Calculated properties

* gamma'-MoC (P63/mmc): r²SCAN+rVV10 length of lattice vector a 3.010 Å, unit cell dimension c 10.605 Å; vs experiment: a = 2.932, c = 10.97 Å (γ', TiAs type, 298 K)
* orthorhombic ZrGeTe4 (Cmc21): SCAN length of lattice vector a 4.016 Å, b 16.545 Å, unit cell dimension c 11.077 Å; vs experiment: a = 3.979, b = 15.93, c = 10.996 Å (150 K, diffraction, on the paper's own axes)
* Cr3Si-type Mo3Al: r²SCANh length of lattice vector a 4.930 Å; vs experiment: a = 4.95 Å (A15)
* tetragonal AgInSe2: DFT (r2SCAN) length of lattice vector a 6.148 Å, unit cell dimension c 11.875 Å; vs experiment: a = 6.102, c = 11.69 Å (chalcopyrite, 298 K)
* cubic Li2ZnGe (F-43m): rVV10 length of lattice vector a 6.210 Å; vs experiment: a = 6.114 Å (cubic, single crystal, 173 K, single-crystal X-ray diffraction)
* PbCl2-type SnCl2: revPBE (remark: it relaxed far from the starting structure) length of lattice vector a 13.872 Å, b 4.261 Å, unit cell dimension c 9.065 Å; vs experiment: a = 7.793, b = 4.43, c = 9.207 Å (diffraction, on the paper's own axes)
* hexagonal TaB2: r²SCAN0 length of lattice vector a 3.089 Å, unit cell dimension c 3.268 Å; vs experiment: a = 3.088 Å (AlB2 type, X-ray diffraction)
* TbVO4 (I41/amd): vdW-DF2 length of lattice vector a 7.302 Å, unit cell dimension c 6.460 Å; vs experiment: a = 7.179, c = 6.324 Å (zircon)
* Heusler Co2TiSn: DFT-LDA length of lattice vector a 5.938 Å; vs experiment: a = 6.07 Å (L2_1)
* cubic Li2Pt3B (P4332): optB86b-vdW length of lattice vector a 6.803 Å; vs experiment: a = 6.755 Å (diffraction)
* cotunnite-type ThS2: rev-vdW-DF2 length of lattice vector a 7.256 Å, b 4.261 Å, unit cell dimension c 8.630 Å; vs experiment: a = 7.267, b = 4.273, c = 8.615 Å (diffraction, on the paper's own axes)
* rock-salt RbCl (Fm-3m): DFT (r2SCAN) length of lattice vector a 6.616 Å; vs experiment: a = 6.58 Å (rock-salt, 298 K)
* Tl6SI4 (P4/mnc): DFT (r2SCAN) length of lattice vector a 9.330 Å, unit cell dimension c 9.807 Å; vs experiment: a = 9.176, c = 9.588 Å (293 K, diffraction)
* NaGe3P3 (Pmc21): DFT (r2SCAN) length of lattice vector a 3.630 Å, b 8.412 Å, unit cell dimension c 10.444 Å; vs experiment: a = 3.628, b = 8.407, c = 10.332 Å (93 K, diffraction, on the paper's own axes)
* tetragonal spinel Mn3O4: AM05 length of lattice vector a 5.692 Å, unit cell dimension c 9.356 Å; vs experiment: a = 5.762, c = 9.439 Å (tetragonal)
* monoclinic TaCl3 (C2/m): r²SCAN+D4 length of lattice vector a 6.172 Å, b 9.847 Å, unit cell dimension c 6.460 Å, β 106.29 deg
* trigonal PtSe2 (P-3m1): r²SCAN+rVV10 length of lattice vector a 3.729 Å, unit cell dimension c 5.271 Å; vs experiment: a = 3.727 Å (1T bulk)
* spinel CdCr2O4 (Fd-3m): LAK length of lattice vector a 8.704 Å; vs experiment: a = 8.6 Å (H1_1 (spinel type), diffraction)
* beryllonite (NaBePO4): PBE0 length of lattice vector a 8.146 Å, b 7.825 Å, unit cell dimension c 16.370 Å, β 119.77 deg
* jalpaite Ag3CuS2: RPBE length of lattice vector a 9.487 Å, unit cell dimension c 11.412 Å; vs experiment: a = 8.648, c = 11.788 Å (tetragonal jalpaite, powder, 300 K, diffraction)
* orthorhombic CrSb2 (Pnnm): hybrid DFT (HSE06) length of lattice vector a 6.194 Å, b 7.001 Å, unit cell dimension c 3.257 Å; vs experiment: a = 6.02 Å (γ oP6, on the paper's own axes)
* millerite (NiS) (R3m): PBE+D3 (remark: D3 may have made this false) length of lattice vector a 9.457 Å, unit cell dimension c 3.111 Å; vs experiment: a = 9.616, c = 3.152 Å (millerite)
* elpasolite Cs2AgInCl6: r²SCAN+D4 length of lattice vector a 10.473 Å; vs experiment: a = 10.47 Å (cubic double perovskite (elpasolite), 300 K, powder XRD)
* triclinic K2Au2SnS4 (P-1): vdW-DF3-opt2 length of lattice vector a 7.202 Å, b 8.149 Å, unit cell dimension c 9.127 Å, α 72.15 deg, β 82.97 deg, γ 69.32 deg
* CsCl-type ScCu: vdW-DF2 length of lattice vector a 3.315 Å; vs experiment: a = 3.257 Å (experimental lattice constant quoted from earlier work)
* orthorhombic ZrSnS3 (Pnma): r²SCAN+D4 length of lattice vector a 9.360 Å, b 3.733 Å, unit cell dimension c 13.905 Å; vs experiment: a = 9.188, b = 3.717, c = 13.839 Å (diffraction, on the paper's own axes)
* Cu3SbSe4 (I-42m): AM05 length of lattice vector a 5.641 Å, unit cell dimension c 11.215 Å; vs experiment: a = 5.649, c = 11.247 Å (polycrystal, 98.1% dense, X-ray diffraction)
* AlTi4N3 (P63/mmc): B3LYP length of lattice vector a 2.996 Å, unit cell dimension c 23.398 Å; vs experiment: a = 2.988, c = 23.372 Å (413 MAX phase)
* tetragonal TlSe (I4/mcm): RPBE length of lattice vector a 8.553 Å, unit cell dimension c 7.304 Å; vs experiment: a = 8.02, c = 7 Å (tetragonal, single crystal, X-ray diffraction)
* hexagonal Gd5Si3 (P63/mcm): DFT (PBE) length of lattice vector a 8.587 Å, unit cell dimension c 6.395 Å; vs experiment: a = 8.507 Å (Mn5Si3 type)
* monoclinic La2MgTiO6 (P21/c): r²SCANh length of lattice vector a 5.547 Å, b 5.575 Å, unit cell dimension c 9.604 Å, β 125.20 deg; vs experiment: a = 5.564 Å (powder XRD, on the paper's own axes)
* Mo (Im-3m): LAK length of lattice vector a 3.192 Å; vs experiment: a = 3.14 Å (bcc, 293 K)